DFT results

In the lab, bulk SiO2 (amorphous) shows a band gap of 8.9 eV (approximate).
Q: What does HSE06@PBE give for a (100)-oriented surface of low cristobalite (SiO2) (7.6 Å film)?
A: The theoretical energy gap is 7.37 eV.

Experimentally, LiGaO2 (Pna21) has a band gap of 5.6 eV (powder, optical band gap).
Q: What does PBE give for alpha-LiGaO2?
A: The theoretical energy gap is 4.08 eV.

Q: What does LDA give for a (001) film of YN (about 15 Å thick, with Ti for the outermost Y)?
A: The theoretical energy gap is 0.00 eV.

When bulk LiO (P63/mmc) is measured, the optical gap is 3.0 eV (powder, 295 K, UV/Vis diffuse reflectance).
Q: What does PBE give for a (11-20)-oriented surface of Föppl-structure LiO (4.7 Å film)?
A: The theoretical energy gap is 1.94 eV.

Task: estimate the PBEsol result for MnRuP2 [Pmn21].
Answer: theoretical energy gap 0.00 eV

When Mo0.5W0.5Se2 (monolayer, P63/mmc) is measured, the optical gap is 1.57 eV (monolayer, 300 K, photoluminescence).
Task: estimate the HSE06@PBE result for an atomically thin sheet of orthorhombic WMoSe4 [Pmmn, No. 59] (3 layers).
Answer: theoretical energy gap 1.47 eV

Task: estimate the HSE03 result for the (110) surface of CoSbO4 [Imma] (8.4 Å film).
Answer: theoretical energy gap 2.69 eV

Task: estimate the HSE03 result for a sheet of HfS3.
Answer: theoretical energy gap 1.72 eV

Task: estimate the SCAN result for In4AlP4Sb [I-4].
Answer: theoretical energy gap 1.16 eV

When bulk KLaTiO4 (P4/nmm) is measured, the band gap is 4.09 eV (powder).
Q: What does r2SCAN give for a (100)-oriented surface of tetragonal KLaTiO4 [P4/nmm, No. 129] (7.6 Å film)?
A: The theoretical energy gap is 3.34 eV.

Task: estimate the rSCAN result for Na2S3 [Cmc21].
Answer: theoretical energy gap 1.47 eV

Task: estimate the WC result for tetragonal HgInGaTe4 [I-4, No. 82].
Answer: theoretical energy gap 0.32 eV

As measured, bulk PdPb2 (I4/mcm) has a band gap of 0 eV (a metal, no gap).
Q: What does PBEsol give for a (101)-oriented surface of tetragonal PdPb2 [I4/mcm, No. 140] (6.7 Å film)?
A: The theoretical energy gap is 0.00 eV.

Experimentally, bulk AgIn2 (C16, I4/mcm) has a band gap of 0 eV (a metal, no gap).
Task: estimate the PBEsol result for the (101) surface of φ-AgIn2 [I4/mcm] (8.9 Å film).
Answer: theoretical energy gap 0.00 eV

Task: estimate the r2SCAN result for orthorhombic Cd2Ag2AsPO8 [Amm2, No. 38].
Answer: theoretical energy gap 0.92 eV

Experimentally, YNbO4 (C2/c) has a band gap of 4.1 eV (powder, absorption edge and luminescence excitation).
Task: estimate the LDA result for monoclinic YNbO4 [P2_1, No. 4].
Answer: theoretical energy gap 2.58 eV

Q: What does PBE give for a (110)-oriented surface of zinc-blende TiC [F-43m, No. 216] (10.0 Å film)?
A: The theoretical energy gap is 0.27 eV.

Task: estimate the r2SCAN+D4 result for a (100)-oriented surface of orthorhombic K2Au3 [Immm, No. 71] (9.7 Å film).
Answer: theoretical energy gap 0.00 eV

Task: estimate the PBE result for a (010)-oriented surface of orthorhombic HfVSi4 [Amm2, No. 38] (7.1 Å film) (remark: doubtful: the gap is so narrow that the bands may be crossed or inverted).
Answer: theoretical energy gap 0.03 eV

Experiment gives In2O3 (cubic bixbyite, Ia-3) a band gap of 2.9 eV (indirect).
Q: What does HSE06@PBE give for monoclinic In2O3 [C2/m, No. 12]?
A: The theoretical energy gap is 2.53 eV.

Q: What does HSE06@PBE give for ZnWO4 [P2/c]?
A: The theoretical energy gap is 4.74 eV.

Task: estimate the RPBE result for monoclinic Sc2AlGaSiO8 [Cm, No. 8].
Answer: theoretical energy gap 3.72 eV

Q: What does PBE+D4 give for a (10-10)-oriented surface of trigonal KTlCl2 [P-3m1, No. 164] (7.5 Å film)?
A: The theoretical energy gap is 3.73 eV.

Task: estimate the PBEsol result for orthorhombic NbVSn2O8 [Immm, No. 71].
Answer: theoretical energy gap 0.00 eV

Task: estimate the PBE0@PBE result for a sheet of PbSnO2 [P4/nmm] (1 layer).
Answer: theoretical energy gap 4.17 eV

Q: What does PBEsol give for TaNbP2 [Imm2]?
A: The theoretical energy gap is 0.00 eV.

Task: estimate the LDA result for orthorhombic NbWS2Se2 [Pmm2, No. 25].
Answer: theoretical energy gap 0.00 eV

Q: What does PBEsol give for a (100)-oriented surface of monoclinic WCrSi4 [C2/m, No. 12] (3.8 Å film) (remark: doubtful)?
A: The theoretical energy gap is 0.00 eV.

As measured, SiC (F-43m) has a band gap of 2.39 eV (3C, 298 K).
Task: estimate the PBEsol+D3 result for 3C-SiC.
Answer: theoretical energy gap 1.27 eV

Task: estimate the PBEsol result for a (101)-oriented surface of tetragonal KAlTe2 [I4/mcm, No. 140] (5.3 Å film).
Answer: theoretical energy gap 2.24 eV

Q: What does rev-vdW-DF2 give for a (11-20)-oriented surface of trigonal Sn2SiGe3 [P3m1, No. 156] (4.2 Å film, hydrogen-capped)?
A: The theoretical energy gap is 1.81 eV.

Measurements on AgRhO2 (R-3m) find an optical gap of 1.7 eV (the onset of absorption, at an unstated temperature, by diffuse reflectance, on a powder in KBr).
Q: What does PBEsol give for a (10-10)-oriented surface of hexagonal AgRhO2 [P6_3/mmc, No. 194] (7.9 Å film) (remark: doubtful: the gap is so narrow that the bands may be crossed or inverted)?
A: The theoretical energy gap is 0.14 eV.